Computed values

Task: estimate the GFN1-xTB (tight binding) result for Ga4Al2AsP5 in P1.
Answer: average volume per atom 22.2 Å³ per atom

Task: estimate the DFT-LDA result for the (11-20) surface of CuPt-ordered InAlP2 in R3m (t_film = 8.0 Å).
Answer: calculated bandgap energy 1.35 eV
Measurements on Al0.5In0.5P (alloy, F-43m) find a smallest direct gap of 2.69 eV (film, 5 K).

Q: What does r2SCAN+D3(BJ)+SOC give for TaWMoP3 in P3m1?
A: The density of states within about 0.4 eV of the Fermi energy is 0.400 states/eV per atom.

Q: What does DFT-LDA give for the (101) surface of CoSn2 in I4/mcm (10.2 Å film)?
A: The calculated bandgap energy is 0.00 eV.

Q: What does r²SCAN give for NiCu2 in Fm-3m?
A: The E_f is 0.49 eV/atom.

Task: estimate the r2SCAN+SOC result for a nanosheet of YBr in P-3m1 (number of layers: 1).
Answer: density of states within about 0.2 eV of the Fermi energy 1.378 states/eV per atom

Q: What does GGA-PBE give for Hf_Ti in TiWAl4 in Amm2 (doped with 16.7% hafnium)?
A: The cell parameter a is 4.068 Å, the b-axis lattice constant is 3.864 Å, the cell parameter along the c axis is 11.99 Å, the avg. dopant–NN distance (12 neighbors) is 2.865 Å and the relative change in mean atomic volume is 1.012 %.

Task: estimate the HSE result for In2GaAlP4 in Cm.
Answer: calculated maximum gap around the Fermi energy 2.064 eV and calculated energy of the lowest unoccupied state relative to the highest occupied state 2.064 eV
Measurements on Al0.25Ga0.25In0.5P (alloy, F-43m) find a band gap of 2.25 eV (disordered alloy, at direct-indirect crossover composition).